First-principles data

Li2CdSiO4 [C2/m, no. 12], neutral vacant Li site (Va_Li), under -2.4% of biaxial strain in the (001) plane (on the ordered crystal's own axes), 24-atom cell by DFT-PBEsol (remark: doubtful: the moment doesn't fit the electron count, so bands are partly filled on this k-mesh) => computed widest DOS gap near the Fermi level EF 2.182 eV, computed gap between the highest occupied and lowest unoccupied levels 0.000 eV
WSeTe [P3m1, no. 156], neutral vacant Se site (Va_Se) (site 4 of 4), 36-atom cell by HSE06@PBE => computed widest DOS gap near the Fermi level EF 0.855 eV, computed gap between the highest occupied and lowest unoccupied levels 0.855 eV
zinc silicate-II, Sb atom occupying a Si lattice site (Sb_Si), 1 in 4 by PW91 (remark: doubtful: the cell isn't fully relaxed) => computed widest DOS gap near the Fermi level EF 1.374 eV, computed gap between the highest occupied and lowest unoccupied levels 0.000 eV; vs experimental value: undoped Zn2SiO4 (willemite, R-3): band gap 5.4 eV
Ba3ZrSn2O9 [P4/mmm, no. 123], H atom occupying an O lattice site (H_O) (site 1 of 4), 1 in 18 by DFT-PBEsol => computed widest DOS gap near the Fermi level EF 1.846 eV, computed gap between the highest occupied and lowest unoccupied levels 0.000 eV
WZ indium phosphide, neutral interstitial O atom (O_i), 36-atom cell by DFT-PBE => computed widest DOS gap near the Fermi level EF 0.537 eV, computed gap between the highest occupied and lowest unoccupied levels 0.537 eV; vs experimental value: InP (P63mc): band gap 1.42 eV (nanostructure, 300 K, photoluminescence)
wurtzite silicon carbide, under -0.5% of biaxial strain in the (0001) plane by DFT (LDA) => computed widest DOS gap near the Fermi level EF 2.185 eV, computed gap between the highest occupied and lowest unoccupied levels 2.185 eV; vs experimental value: unstrained SiC (2H, P63mc): band gap 3.3 eV (indirect)
Cd2STe [P3m1, no. 156], under +3% of biaxial strain in the (0001) plane (on the ordered crystal's own axes) by HSE06+D3(BJ) => computed widest DOS gap near the Fermi level EF 1.031 eV, computed gap between the highest occupied and lowest unoccupied levels 1.031 eV
PbFI, 2D sheet, under +1.5% of biaxial strain in its plane by DFT-HSE06 => computed widest DOS gap near the Fermi level EF 3.154 eV, computed gap between the highest occupied and lowest unoccupied levels 3.154 eV
GeSi2N4 [Pm, no. 6] by DFT-PBEsol => computed widest DOS gap near the Fermi level EF 3.886 eV, computed gap between the highest occupied and lowest unoccupied levels 3.886 eV
Al5PAs4 [I-4, no. 82], neutral antisite As on the Al sublattice (As_Al) (next to 3 As and 1 P), 30-atom cell by DFT-HSE06 => computed widest DOS gap near the Fermi level EF 1.064 eV, computed gap between the highest occupied and lowest unoccupied levels 0.807 eV
Li6ZnCl8 [Fm-3m, no. 225] by PBE0@PBE => computed widest DOS gap near the Fermi level EF 6.855 eV, computed gap between the highest occupied and lowest unoccupied levels 6.855 eV
GeSiN2O [Cm, no. 8], neutral vacant Ge site (Va_Ge), 30-atom cell by HSE06@PBE => computed widest DOS gap near the Fermi level EF 2.479 eV, computed gap between the highest occupied and lowest unoccupied levels 0.754 eV, net spin magnetisation per cell 4 Bohr magnetons, maximum atom-resolved spin moment 0.385 Bohr magnetons
NaSrIn3P4 [P-43m], Pb substituting for Na, 1 in 4 by DFT-PBE => computed widest DOS gap near the Fermi level EF 0.441 eV, computed gap between the highest occupied and lowest unoccupied levels 0.000 eV
willemite-II Si3N4 [I-43d], neutral O interstitial, 28-atom cell by HSE06@PBE => computed widest DOS gap near the Fermi level EF 4.860 eV, computed gap between the highest occupied and lowest unoccupied levels 4.860 eV; vs experimental value: undoped Si3N4 (amorphous): band gap 5.0 eV (stoichiometric)
GaAlN2 [P3m1, no. 156], under +0.5% of biaxial strain in the (0001) plane by HSE06@PBE => computed widest DOS gap near the Fermi level EF 4.184 eV, computed gap between the highest occupied and lowest unoccupied levels 4.184 eV
SnSiO4 [Cmmm, no. 65], neutral vacant Si site (Va_Si), under +2% of biaxial strain in the (001) plane ({001} on the underlying tetragonal axes), 24-atom cell by DFT-HSE06 => computed widest DOS gap near the Fermi level EF 1.757 eV, net spin magnetisation per cell 4 Bohr magnetons, maximum atom-resolved spin moment 0.677 Bohr magnetons